With r²SCAN+rVV10, we obtain for CaBiO2Cl (P4mm) a calculated least direct gap of 3.11 eV.

With DFT (r2SCAN), we obtain for CoOsNbO6 (P42nm) a net magnetic moment of 0.00 μB/atom.

Calculations on Cs2TlTaS4 (Cmc21) with DFT (r2SCAN) yield a volume of 34.7 Å³/atom.

With r²SCAN+U, we obtain for FeF2 (C2/m) a volume of 12.2 Å³/atom. Experiment gives FeF2 (P42/mnm) a volume of 12.17 Å³/atom (diffraction).

With r²SCAN+U, we obtain for Fe3TaO6 (P1) a calculated band gap of 1.35 eV.

Calculations on NiFeF7 (P-1) with DFT (r2SCAN) yield a density of 3.89 g/cm³, an energy above competing phases of 52 meV/atom and a cohesive energy of 3.75 eV/atom.

With r²SCAN+U, we obtain for Rb2Mn5O9 (P-3m1) a density of 4.47 g/cm³ and an energy above competing phases of 68 meV/atom.

Calculations on LiScPdSi2 (I-4m2) (no spin) with DFT (r2SCAN) yield a formation energy of -0.72 eV/atom.

With r²SCAN+rVV10, we obtain for Hf2OSeS2 (Pmm2) a net magnetic moment of 0.00 μB/atom.

With DFT (r2SCAN), we obtain for CsLiBr2 (P4/nmm) a shear modulus of 6.8 GPa and a Young's modulus of 18 GPa.

With optB86b-vdW, we obtain for Ba2PdBr2 (P-3m1) a density of 4.98 g/cm³ and an energy above competing phases of 174 meV/atom.

Calculations on TiSiO4 (F-43m) with hybrid DFT (HSE06) yield a calculated band gap of 5.86 eV.

With DFT (r2SCAN), we obtain for Hf3Nb7 (C2/m) (no spin) a formation energy of 0.04 eV/atom.

Calculations on Li3La3Sb4 (I-43d) with hybrid DFT (HSE06) yield a calculated least direct gap of 0.62 eV.

Calculations on CuTa3S6 (P63/mcm) with r²SCAN+rVV10 yield a density of 7.57 g/cm³, a cohesive energy of 5.89 eV/atom and a states at Fermi level of 0.51 per eV per atom.

With an optimally tuned hybrid (PBE-based, with a spin-orbit correction), we obtain for CsLiLu2Se4 (R-3m) a calculated excess of the least direct gap over the band gap, by the optimally tuned hybrid of 0.78 eV.

Calculations on CsMnScTe3 (Cmcm) with r²SCAN+rVV10 yield a density of 5.03 g/cm³, an energy above competing phases of 1 meV/atom and a cohesive energy of 3.88 eV/atom.

With DFT (r2SCAN), we obtain for TiCr2H6 (I4/mmm) a density of 4.19 g/cm³, an energy above competing phases of -6 meV/atom, a cohesive energy of 3.05 eV/atom and a states at Fermi level of 0.24 per eV per atom.

Calculations on Mg2Cd3S5 (I-4m2) with hybrid DFT (HSE06) yield a calculated least direct gap of 2.92 eV.

Calculations on Tl2CuNiCl6 (I4/mmm) with r²SCAN+U yield a net magnetic moment of 0.00 μB/atom.

Calculations on Ti2NiOs (Fm-3m) with DFT (r2SCAN) yield a density of 10.16 g/cm³.

Calculations on CaCu5 (P6/mmm) with DFT (r2SCAN) yield a density of 6.72 g/cm³, an energy above competing phases of -30 meV/atom, a cohesive energy of 3.71 eV/atom and a states at Fermi level of 0.38 per eV per atom.

With DFT (r2SCAN), we obtain for K5CuSb2 (P63/mmc) a density of 2.69 g/cm³, an energy above competing phases of 6 meV/atom and a cohesive energy of 2.14 eV/atom.

Calculations on D022 Ni3Al with DFT (r2SCAN) yield a largest atomic moment of 0.40 μB, a magnetisation of 0.21 T, a size of the spin polarisation at Fermi level of 71 % and a lead of parallel spins over the best other order of 5 meV per magnetic atom. As measured, Ni3Al (L12, Pm-3m) has a saturation moment per atom of 0.0575 μB. As measured, Ni3Al (cubic Cu3Au type (L1_2), Pm-3m) has an ordered moment of 0.075 μB (for Ni, magnetisation).